First-principles data

r2SCAN run on ZnAlRhO4 (Imma) finished: B_0 = 205 GPa
r2SCAN run on V5PS3 (Cm) finished: B_0 = 96 GPa
r2SCAN+rVV10 run on wurtzite MgSe (P63mc) finished: B_0 = 51 GPa; vs measured: MgSe (Fm-3m): bulk modulus = 62.8 GPa (powder, energy-dispersive X-ray diffraction under pressure)
r2SCAN run on YNbCo2Sb2 (P-4m2) finished: B_0 = 133 GPa
r2SCAN run on FeZnGaGe (P42nm) finished: B_0 = 94 GPa
r2SCAN+rVV10 run on Ca9Zr5Sn4N18 (C2/m) finished: B_0 = 169 GPa
r2SCAN+rVV10 run on SbNOF6 (P-1) finished: B_0 = 23 GPa
r2SCAN run on Be2AlVO6 (P-1) finished: B_0 = 189 GPa
r2SCAN run on TlBa2BiTi4O12 (Amm2) finished: B_0 = 69 GPa
r2SCAN run on Zn4SiO6 (P21) finished: B_0 = 114 GPa
PBEsol run on Ti4TaS5 (P-6m2) finished: B_0 = 167 GPa
r2SCAN run on Ni6Zr7S14 (P3) finished: B_0 = 105 GPa